At the HSE06 hybrid DFT level, BaLaAuO4 [I4mm] shows a volume of 16.2 Å³ per atom.
At the PBEsol+D3(BJ)+U level, SrZnO2 (strontium zinc oxide) [R-3m] shows a volume of 17.7 Å³ per atom. When SrZnO2 (Pnma) is measured, the volume is 13.90 Å³/atom (diffraction).
According to DFT (PBEsol), Ti4IrPt [P4/mmm] has a volume of 15.2 Å³ per atom.
At the vdW-DF-C09 level, Ag2CdZrS4 [I-42m] (-1.5% (100) biaxial strain) shows a volume of 23.6 Å³ per atom.
According to PET-OMAD-S (machine-learned potential), TaAu2 [P6/mmm] has a volume of 16.7 Å³ per atom.
At the r2SCAN meta-GGA level, CaLu2O4 [Fd-3m] shows a volume of 15.0 Å³ per atom. In the lab, CaLu2O4 (Pnma) shows a volume of 13.29 Å³/atom (diffraction).
At the HSE06 hybrid DFT level, TiS (titanium monosulfide) [P-6m2] shows a volume of 14.5 Å³ per atom. When TiS (R-3m) is measured, the volume is 14.86 Å³/atom (diffraction).
At the rVV10 level, PbBi2S4 [R-3m] shows a volume of 27.0 Å³ per atom. Measurements on PbBi2S4 (Pnma) find a volume of 25.19 Å³/atom (diffraction).
According to r2SCAN meta-GGA, Mg3CdO4 [Imm2] has a volume of 12.2 Å³ per atom.
At the r2SCAN meta-GGA level, NbTi3C2N2 [I4/mmm] shows a volume of 10.1 Å³ per atom.
At the DFT (PBEsol) level, SrB2C2 [I4/mcm] shows a volume of 11.6 Å³ per atom.
According to GFN1-xTB (tight binding), In3GaN4 [R-3m] has a volume of 13.4 Å³ per atom.